First-principles data

According to r²SCAN+rVV10, Mo2CoRh3Cu2 [C222] has a volume per atom of 13.0 Å^3/atom.
At the r2SCAN meta-GGA level, TiAuAl [I4mm] shows a volume per atom of 16.2 Å^3/atom.
According to DFT (PBEsol), Heusler MnRh2Al has a volume per atom of 13.2 Å^3/atom.
At the PET-OMat-S (machine-learned potential) level, Ga4AlN3P2 [C2] shows a volume per atom of 14.7 Å^3/atom.
At the DFT (PBEsol) level, ZnGa2SiAs4 [I-42m] shows a volume per atom of 22.0 Å^3/atom.
At the r2SCAN meta-GGA level, InGaAl8As8Sb2 [Pm] shows a volume per atom of 24.6 Å^3/atom.
At the PET-MAD-S 1.6 (machine-learned potential) level, Ba3SrPd2Ag6Ga8 [Fmm2] shows a volume per atom of 22.5 Å^3/atom.
According to DFT (PBEsol), orthorhombic CdP2 has a volume per atom of 22.9 Å^3/atom. In experiments on it, the volume is 23.07 Å³/atom (diffraction).
According to HSE06 hybrid DFT, Li3PSe4 [I-42m] has a volume per atom of 22.9 Å^3/atom.
At the PET-OMAD-S (machine-learned potential) level, Ba3SrAu6 [Amm2] shows a volume per atom of 28.7 Å^3/atom.
According to PET-OMat-S (machine-learned potential), ScPt5Si [P4/mmm] has a volume per atom of 16.0 Å^3/atom.
At the r2SCAN meta-GGA level, HfZr2Ni4Ge2Si2 [Immm] shows a volume per atom of 14.4 Å^3/atom.